Calculated properties

cubic Ba2TaSnO6 (space group Fm-3m, cubic) / GGA-PBE (remark: doubtful: the cell and its end members may not have kept one structure) / enthalpy of mixing ΔH_mix from the Pm-3m end members BaSnO3 and BaTaO3: -45.53 meV/atom
rhombohedral BeGePAs (space group R3m, rhombohedral) / MACE-MPA-0 (machine-learned potential) / polycrystalline shear modulus in the Voigt-Reuss-Hill approximation: 39.68 GPa / Hill-averaged Young's modulus: 103.1 GPa / elastic stiffness coefficient c11: 136.1 GPa / elastic stiffness coefficient c12: 55.69 GPa / elastic stiffness coefficient c13: 53.78 GPa / elastic stiffness coefficient c33: 172.6 GPa
t-zirconium dioxide, (100)-oriented surface, 3.6 Å thick layer / GGA-PBE / calculated direct band gap: 3.590 eV [experiment: ZrO2 (tetragonal, P42/nmc): smallest direct gap 5.87 eV (film, nanostructure, 5 nm layers in Al2O3 nanolaminate, Al2O3 absorption subtracted, optical transmission and reflection)]
indium(III) phosphide (InP), slab model of the (110) surface, ≈8 Å thick, P → N substitution at the outermost P sites / GGA-PBE / average nearest-neighbor distance ⟨dNN⟩: 2.287 Å / geometric thickness (center to center of the outermost atoms): 5.434 Å / separation between a replacement atom and the closest atom in the rest of the thin film: 2.148 Å
monoclinic B3AlP2As2 (space group Cm, monoclinic), (010)-oriented surface, 8.5 Å thick layer / GGA-PBEsol / ionisation energy: 5.17 eV
tetragonal CsKTaCl6 (space group I-4m2, tetragonal) / PET-OMat-S (machine-learned potential) / volume: 31.3 Å³/atom
hexagonal HfWN2 (space group P-6m2, hexagonal) / PET-OMAD-S (machine-learned potential) / volume: 10.8 Å³/atom
monoclinic In2Ga3AlAsP5 (space group Cm, monoclinic) / MACE-MPA-0 (machine-learned potential) / longitudinal acoustic velocity (polycrystalline average): 5.423 km/s / isotropic aggregate VS: 2.932 km/s / θD from the mean sound velocity: 341.8 K
trigonal Ta3NbCr2N6 (space group P3, trigonal) / SevenNet-0 (machine-learned potential) / formation energy: -0.72 eV atom⁻¹
trigonal Hf3SSe2Te3 (space group P3m1, trigonal), neutral antisite Se on the S sublattice, supercell size: 36 atoms / r²SCAN+D3(BJ) / average DOS within approximately ±0.4 eV of the Fermi level: 0.167 states/eV per atom
orthorhombic NbW3 (space group Cmmm, orthorhombic), (010)-oriented surface, 9.0 Å thick layer / DFT-LDA / calculated energy band gap: 0.00 eV
tetragonal BaSrF4 (space group P4/nmm, tetragonal), (100)-oriented surface, 8.4 Å thick layer / GGA-PBE (remark: doubtful: it includes the strain energy of another functional's geometry) / surface formation energy: 0.44 J m⁻²
indium(III) antimonide (InSb), slab model of the (110) surface, ≈12 Å thick, Sb → As substitution at the outermost Sb sites / PBE+D3(BJ) / calculated energy band gap: 0.55 eV
MgZnO2 (space group Pmn21), (100) surface, 8.3 Å film / GGA-PBE / surface formation energy: 1.10 J m⁻²
chalcopyrite MgSnAs2 (space group I-42d, tetragonal), neutral missing As atom, supercell size: 32 atoms / GGA-PBEsol (remark: doubtful: the moment doesn't fit the electron count, so bands are partly filled on this k-mesh) / total spin magnetic moment of the cell: 0.749 Bohr magnetons / maximum atom-resolved spin moment: 0.086 Bohr magnetons
beta-cobalt aluminide, (110)-oriented surface, 8.0 Å thick layer / EAM (force field) / surface formation energy: 1.16 J m⁻²
chalcopyrite MgSiN2 (space group I-42d), neutral Mg-on-Si antisite, 32-atom cell / GGA-PBE (remark: doubtful: a missing or small moment may come from starting with too little spin, or none) / total spin magnetic moment of the cell: 0.000 Bohr magnetons / maximum atom-resolved spin moment: 0.000 Bohr magnetons
orthorhombic disilver trioxide (Ag2O3) (space group Fdd2, orthorhombic), (010)-oriented surface, 9.7 Å thick layer / PBE+D3 (remark: doubtful: it includes the strain energy of another functional's geometry) / surface formation energy: 1.31 J m⁻²
rhombohedral In4GaP5 (space group R3m, rhombohedral), (11-20)-oriented surface, 6.1 Å thick layer / r²SCAN+D3(BJ)-ATM / E_vac − E_CBM: 4.57 eV
LiAg2Cd (space group P4/mmm), (110) surface, 6.8 Å film / PBE+D3(BJ) / calculated energy band gap: 0.00 eV
ThCr2Si2-type SrCo2P2 (space group I4/mmm, tetragonal), (101)-oriented surface, 3.5 Å thick layer / GGA-PBE / vacuum work function: 4.52 eV
HfTi2N3 (space group I4/mmm) / vdW-DF-cx / average DOS within approximately ±0.2 eV of the Fermi level: 0.373 states/eV per atom
Nb2O5 (space group Pbam), Cl substituting for O (site 2 of 3), 1 in 20 / GGA-PBE / unit cell dimension a: 5.762 Å / unit-cell edge length b: 12.52 Å / unit-cell edge length c: 3.599 Å / mean distance between the dopant and the closest atom: 2.328 Å / ΔV_atom/V_atom: 3.668 %
monoclinic TiMo3Ge8 (space group Pm, monoclinic) / r²SCAN (remark: doubtful: it includes the strain energy of another functional's geometry) / formation energy: -0.16 eV atom⁻¹
monoclinic zinc selenate (ZnSeO4) (space group P2/c, monoclinic) / CHGNet 0.3.0+D3(BJ) (machine-learned potential) / volume: 10.3 Å³/atom
rhombohedral K2BiPb3 (space group R-3m, rhombohedral) / r²SCAN / theoretical density: 7.072 g/cm³ / average nearest-neighbor distance ⟨dNN⟩: 3.504 Å / unit cell dimension a: 6.584 Å / unit-cell edge length c: 17.05 Å / avg. distance from Bi to its 6 NNs: 3.419 Å / avg. distance from Pb to its 6 NNs: 3.334 Å
monoclinic HfSSe (space group C2/m, monoclinic), 2D slab, 3L / PET-MAD-S 1.6+D3(BJ) (machine-learned potential) / cleaving energy: 0.34 J m⁻²
fcc iron, (001)-oriented surface, 14.0 Å thick layer / GGA-PBE (remark: not the ground state) / vacuum work function: 4.72 eV [experiment: Fe (γ, Fm-3m): work function 4.31 eV (thermionic)]
rhombohedral Sc3In2N5 (space group R-3m, rhombohedral), In-site Sn, 1 out of 6 / optB88-vdW (remark: doubtful: it includes the strain energy of another functional's geometry) / substitutional energy: 1.09 eV
CoSb2O6 (space group P42/mnm) / SevenNet-l3i5 (machine-learned potential) / volume: 11.7 Å³/atom [experiment: volume 11.14 Å³/atom (diffraction)]
trigonal HfZr2W3N6 (space group P3, trigonal) / MACE-MPA-0 (machine-learned potential) / formation energy: -0.78 eV atom⁻¹
trigonal CoNiAsI (space group P3m1, trigonal), 2D slab, 1-layer-thick film / DFT-LDA / calculated energy band gap: 0.00 eV